ordered Sn0.3Ge0.7 [R3m] by PBE -> volume per atom 27.6 Å³ per atom
tellurium [C2/m] by MACE-MPA-0 (machine-learned potential) (remark: doubtful) -> volume per atom 32.6 Å³ per atom [lab value: Te (P3221): volume = 33.77 Å³/atom (diffraction)]
wurtzite aluminium phosphide [P63mc] by r2SCAN -> conduction-band effective mass 0.32 m0
Fe2PtPd [P4/mmm] by MACE-MPA-0 (machine-learned potential) -> ΔH_f -0.14 eV/atom
Y2ScInN4 [I4/mmm] by HSE03 -> calculated direct band gap 1.240 eV
Mn2Co2N [Cmmm] by PBE -> density of states N(E) averaged over approximately E_F ± 0.2 eV 0.704 states/eV per atom, maximum spin magnetic moment on a single atom 2.500 μ_B
ScTi3N4 [Pm-3m], cell parameters taken from ScIn3N4 by PET-OMAD-S (machine-learned potential) -> longitudinal wave velocity of the polycrystalline aggregate 7.189 km/s, transverse sound velocity v_t of the polycrystalline aggregate 4.630 km/s, elastic Debye temperature θ_D 656.2 K
Ba3ZrTi2O9 [Pmm2], P = 6 GPa by r2SCAN (remark: doubtful: the result may have an error that comes from the set-up or the analysis) -> conduction-band effective mass 1.00 m0
Sr3As4 [Fdd2] by HSE06@PBE -> calculated direct band gap 1.336 eV
GaInO3 [R3c], cell parameters taken from ScInO3 by PBEsol (remark: without LO-TO splitting) -> highest phonon wavenumber at q = 0 (without LO–TO splitting) 547 cm^-1
AlBN2 [P3m1], (0001) plane strained biaxially by -4.5%, remaining dimensions unchanged by PBEsol -> E(ε) − E(0) 69.34 meV per atom, average in-plane stress (tensile positive) -33.02 GPa
MnFe3Pt2Ni2 [Pmmm] by RPBE -> density of states N(E) averaged over approximately E_F ± 0.2 eV 0.860 states/eV per atom, spin polarization ratio near the Fermi energy -45.84 %, maximum spin magnetic moment on a single atom 3.201 μ_B